DFT results

Pb2Sn2STe3 [P4mm]; v2-sregTM (remark: doubtful: the gap is so narrow that the bands may be crossed or inverted); calculated minimum vertical band gap: 0.061 eV
Na2CN2 (disodium cyanamide) [C2/m], (001) biaxial strain, ε = -1%; HSE06 (remark: doubtful: the differences between the cells may be largely numerical noise or rounding); calculated minimum vertical band gap: 4.427 eV
Bi2Ba2O5 [P2_1/c]; HSE06; calculated minimum vertical band gap: 3.016 eV
GaS (gallium(II) sulfide) [Pnnm], initial space group P21/c; PBEsol; calculated minimum vertical band gap: 2.158 eV; vs experimental value: GaS (P63/mmc): smallest direct gap = 2.83 eV (single crystal, 298 K, E0 reflection peak at zone centre, possibly excitonic, same for both polarizations)
3R-tungsten disulfide [R3m], +1.5% [1-100]/[11-20] shear strain; MN15; calculated minimum vertical band gap: 3.886 eV; vs experimental value: unstrained WS2 (3R, R3m): smallest direct gap = 2.06 eV (77 K, A exciton transition energy, exciton binding not added)
ordered Ge0.9Sn0.1 [I-4], (001) biaxial strain, ε = -0.8%; HSE06; calculated minimum vertical band gap: 0.625 eV; vs experimental value: Ge0.9Sn0.1 (alloy, Fd-3m): smallest direct gap = 0.53 eV (film, 59 nm, 82 K, photovoltage spectroscopy)
AlY3La4O12 [P-1], +2.4% (100) biaxial strain, out-of-plane dimension fixed; PBEsol; calculated minimum vertical band gap: 4.214 eV
GaKSiS4 [I-4]; DD-r2SCANH; calculated minimum vertical band gap: 5.161 eV
ordered In0.5Ga0.25Al0.25N [Imm2], (001) biaxial strain, ε = -1%; PBEsol; calculated minimum vertical band gap: 0.551 eV
C4H9NO2Se [P-1], pressurized to 6 GPa; LDA; calculated minimum vertical band gap: 3.150 eV
KIF6 [R-3m]; HSE06; calculated minimum vertical band gap: 5.142 eV; hole effective mass (harmonic mean over directions): 3.771 m₀; optical transition energy (median): 9.445 eV
C4H4N8O2 [P2_1/c], pressurized to 6 GPa; N12-SX; calculated minimum vertical band gap: 3.233 eV